Calculated properties

With PBEsol, we obtain for Nb3Mo3CuAl [R3] (+2.4% [11-20]/[0001] shear strain) a mean distance to the nearest neighbour of 2.552 Å, a shortest distance from Mo to its first shell of neighbours of 2.464 Å and a longest distance from Mo to its first shell of neighbours of 3.141 Å. Calculations on Li2NiMn3O8 [R-3m] (biaxially strained by -1% in the (0001) plane) with r2SCAN (remark: not the ground state) yield a largest spin moment on one atom of 2.556 μB. When LiNi0.5Mn1.5O4 (P4332) is measured, the ordered moment is 2.8 μB (for Mn, at 5 K, by neutron diffraction, on a powder). Calculations on face-centered cubic cobalt metal with PBEsol yield a volume of 10 Å³ per atom. Experiment gives it a volume of 11.17 Å³/atom (diffraction). With rev-vdW-DF2, we obtain for eta2-AlCu (biaxially strained by +1.2% in the (001) plane) a density of states within about 0.2 eV of the Fermi level of 0.202 states/eV per atom. With PBEsol, we obtain for a two-dimensional structure of indium(I) fluoride an electron affinity of 3.1 eV. Calculations on Hg2SSe [Pmc2_1] with PET-OMat-S+D3(BJ) (machine-learned potential) yield a volume of 28 Å³ per atom. With PBEsol, we obtain for Hf8O13 [R-3] (remark: doubtful) a mean electron effective mass of 0.69 electron masses. Calculations on a two-dimensional structure of VSnSe4 (strained +1.5% along both in-plane axes) with optB86b-vdW yield a density of states within about 0.2 eV of the Fermi level of 0.505 states/eV per atom, a spin polarisation near the Fermi level of 57.02 % and a largest spin moment on one atom of 0.925 μB. Calculations on PbCaTi2O6 [R3m] with MACE-MPA-0 (machine-learned potential) yield a volume of 12 Å³ per atom. Calculations on Sr3ZnO4 [Pm-3m] with MACE-MPA-0+D3(BJ) (machine-learned potential) yield a shear modulus (Hill average) of 64.72 GPa, a Young's modulus (Hill average) of 159.5 GPa, an elastic constant C11 of 204.5 GPa, an elastic constant C12 of 46.76 GPa, an elastic constant C44 of 56.71 GPa and a Poisson's ratio (Hill average) of 0.232. Calculations on Zn2GaSc3O8 [Cm] with PBE (remark: doubtful) yield a hole mass (harmonic mean over directions) of 1.211 m_e. With PBEsol, we obtain for Cs2WI6 [Fm-3m] (remark: without LO-TO splitting) a highest zone-center phonon frequency of 164 cm⁻¹. With WC, we obtain for TaVC2 [P-6] a volume of 11 Å³ per atom. With PBEsol, we obtain for HgZnPI [Pmm2] (-2% biaxial strain in the (001) plane) a volume of 28 Å³ per atom. Calculations on MoSTe [R3m] (-3% biaxial strain in the (0001) plane) with r2SCAN yield a calculated band gap of 0.6 eV. With LDA, we obtain for MoSeTe [P-6m2] (+3.6% biaxial strain in the (0001) plane, other dimensions held) an energy relative to the unstrained cell of 32.24 meV/atom and a mean in-plane stress, positive in tension of 6.477 GPa.